{"formula": "ordered NiGe₀.₂₅Si₀.₇₅", "sg": "No. 146", "xc": "SCAN", "remark": "doubtful: it includes the strain energy of another functional's geometry", "formation energy [eV per atom]": -0.3}
{"formula": "cubic PbTiO3", "sg": "Pm-3m", "xc": "PBE", "formation energy [eV per atom]": -2.3, "experiment": "PbTiO3 (P4mm): formation enthalpy = -1191 kJ/mol, or -2.468 eV/atom (single crystal, 298 K, Knudsen effusion mass spectrometry with DSC heat capacities)"}
{"formula": "HfTaTe₄", "sg": "No. 10", "xc": "SevenNet-0 (machine-learned potential)", "remark": "doubtful: it includes the strain energy of another functional's geometry", "formation energy [eV per atom]": -0.6}
{"formula": "WS₂", "sg": "No. 136", "xc": "PBE", "remark": "doubtful: it includes the strain energy of another functional's geometry", "formation energy [eV per atom]": -0.4, "experiment": "WS2 (hexagonal, P63/mmc): formation enthalpy = -259.4 kJ/mol (298 K)"}
{"formula": "ordered ReSe₀.₅Te₁.₅", "sg": "No. 11", "xc": "optB88-vdW", "formation energy [eV per atom]": 0.0}
{"formula": "Fe₉SrGe₄", "sg": "No. 140", "xc": "PBE", "formation energy [eV per atom]": -0.1}
{"formula": "ScB₂N₃", "sg": "No. 12", "xc": "r2SCAN", "remark": "doubtful: it includes the strain energy of another functional's geometry", "formation energy [eV per atom]": -1.1}
{"formula": "NbTaSe₂Te₂", "sg": "No. 156", "xc": "PBE+D3(BJ)", "formation energy [eV per atom]": -0.6}
{"formula": "MgHfAgTl", "sg": "F-43m", "xc": "r2SCAN", "formation energy [eV per atom]": 0.0}
{"formula": "Co₂Pd₄Si₃", "sg": "No. 38", "xc": "PBE", "remark": "doubtful: it includes the strain energy of another functional's geometry", "formation energy [eV per atom]": -0.5}
{"formula": "NbC", "sg": "No. 194", "xc": "vdW-DF2", "formation energy [eV per atom]": -0.6, "experiment": "NbC (Fm-3m): formation enthalpy = -33.2 kcal/mol, or -0.72 eV/atom (298 K)"}
{"formula": "TaNb2N3", "sg": "Immm", "xc": "PET-MAD-S 1.6 (machine-learned potential)", "formation energy [eV per atom]": -1.1}
{"formula": "D022 TaNi3", "sg": "I4/mmm", "xc": "PBE", "formation energy [eV per atom]": -0.4}
{"formula": "AlGa₃B₂P₆", "sg": "No. 187", "xc": "vdW-DF-cx", "remark": "doubtful: it includes the strain energy of another functional's geometry", "formation energy [eV per atom]": 0.3}
{"formula": "InCdS₂Cl", "sg": "No. 10", "xc": "MS2", "remark": "doubtful: it includes the strain energy of another functional's geometry", "formation energy [eV per atom]": -0.6}
{"formula": "CrV₂Mn₂O₈", "sg": "No. 64", "xc": "PBE+U", "formation energy [eV per atom]": -2.3}
{"formula": "GaW₃N", "sg": "No. 221", "xc": "r2SCAN", "remark": "doubtful: it includes the strain energy of another functional's geometry", "formation energy [eV per atom]": 0.1}
{"formula": "ordered Hf₀.₅Zr₀.₅N", "sg": "No. 187", "xc": "r2SCAN+rVV10", "remark": "doubtful: it includes the strain energy of another functional's geometry", "formation energy [eV per atom]": -2.0}
{"formula": "LaAu₃", "sg": "No. 225", "xc": "vdW-DF-cx", "formation energy [eV per atom]": -0.7}
{"formula": "InGaS2", "sg": "P-3m1", "xc": "LDA", "formation energy [eV per atom]": -0.7}
{"formula": "ZrNbO₄", "sg": "No. 125", "xc": "PBE", "formation energy [eV per atom]": -2.9}
{"formula": "Nb₂MoN₃", "sg": "No. 189", "xc": "PET-OMAD-S (machine-learned potential)", "formation energy [eV per atom]": -1.0}
{"formula": "In₃PAsSb", "sg": "No. 6", "xc": "rSCAN", "remark": "doubtful: it includes the strain energy of another functional's geometry", "formation energy [eV per atom]": -0.3}
{"formula": "NbW2Ge3Si3", "sg": "I4mm", "xc": "r2SCAN", "formation energy [eV per atom]": -0.2}